Calculated properties

| Compound | Space group | experimental value | Method | Result |
|---|---|---|---|---|
| Pm | Fm-3m | - | r2SCAN | elastic constant C44 27.48 GPa; Poisson's ratio (Hill average) 0.278; longitudinal speed of sound in a polycrystal 2.911 km/s; transverse speed of sound in a polycrystal 1.614 km/s; elastic Debye temperature 164.4 K |
| silver | - | C44 46.12 GPa (300 K, adiabatic), Poisson's ratio 0.37 (fcc, annealed), longitudinal speed of sound 3.78 km/s, transverse speed of sound 1.61 km/s (isotropic), Debye temperature 215 K (representative value) | optB88-vdW | elastic constant C44 47.73 GPa; Poisson's ratio (Hill average) 0.372; longitudinal speed of sound in a polycrystal 3.649 km/s; transverse speed of sound in a polycrystal 1.649 km/s; elastic Debye temperature 212.0 K |
| LiNaNbO6Sb | #146 | - | SevenNet-l3i5+D3(BJ) (machine-learned potential) | elastic constant C44 90.09 GPa; Poisson's ratio (Hill average) 0.257; longitudinal speed of sound in a polycrystal 7.084 km/s; transverse speed of sound in a polycrystal 4.049 km/s; elastic Debye temperature 596.7 K |
| GeSi3 | #160 | - | GFN1-xTB (tight binding) | elastic constant C44 38.11 GPa |
| 2H-gallium antimonide | - | GaSb (F-43m): Poisson's ratio 0.248 (isotropic average of measured elastic constants), Knoop hardness 448 kgf/mm² (single crystal), longitudinal speed of sound 4.26 km/s (298 K), transverse speed of sound 2.52 km/s, Debye temperature 267 K | PET-OMat-S (machine-learned potential) | elastic constant C44 23.52 GPa; Poisson's ratio (Hill average) 0.241; Vickers hardness (empirical estimate) 4.115 GPa; longitudinal speed of sound in a polycrystal 3.885 km/s; transverse speed of sound in a polycrystal 2.269 km/s; elastic Debye temperature 241.0 K |
| CoPd2Si6 | I4/mmm | - | PET-OMat-S (machine-learned potential) | elastic constant C44 26.66 GPa |
| Ge3PbSi2 | #119 | - | SevenNet-l3i5 (machine-learned potential) | elastic constant C44 26.66 GPa |
| N8Si3Zr3 | #174 | - | PET-OMAD-S (machine-learned potential) | elastic constant C44 34.69 GPa; Poisson's ratio (Hill average) 0.385 |
| NbO6Sr2Ti | #123 | - | MACE-MPA-0 (machine-learned potential) | elastic constant C44 76.75 GPa; Poisson's ratio (Hill average) 0.275; longitudinal speed of sound in a polycrystal 7.379 km/s; transverse speed of sound in a polycrystal 4.113 km/s; elastic Debye temperature 580.3 K |
| HgS2Zn | #123 | - | PET-MAD-S 1.6 (machine-learned potential) | elastic constant C44 35.87 GPa |
| GaN2Y | #123 | - | PBEsol | elastic constant C44 101.5 GPa |
| hexagonal tungsten carbide | #187 | C44 328 GPa (single crystal), Poisson's ratio 0.21 (ceramic, typical value), longitudinal speed of sound 6900 m/s, transverse speed of sound 4.3 km/s (ceramic, hot-pressed, 2.8 wt% W2C, about 1% porosity), Debye temperature 621 K (calorimetric, per gram-atom basis, average or preferred value, low-temperature heat capacity) | MACE-MPA-0 (machine-learned potential) | elastic constant C44 231.1 GPa; Poisson's ratio (Hill average) 0.280; longitudinal speed of sound in a polycrystal 7.260 km/s; transverse speed of sound in a polycrystal 4.013 km/s; elastic Debye temperature 613.1 K |